| formula | symmetry | theory | remark | ΔHf [eV per atom] | experiment |
|---|---|---|---|---|---|
| Y2GeSiO7 | No. 8 | GGA-PBE | - | -2.92 | - |
| MnVP2 | No. 31 | GGA-PBEsol | - | -0.79 | - |
| ordered AlAs0.5Sb0.5 | No. 156 | PBE+D3 | doubtful: it includes the strain energy of another functional's geometry | -0.29 | - |
| wurtzite zinc telluride | No. 186 | r2SCAN+D3(BJ) | doubtful: it includes the strain energy of another functional's geometry | -0.53 | ZnTe (F-43m): formation enthalpy = -120 kJ/mol (298 K, thermochemical tables) |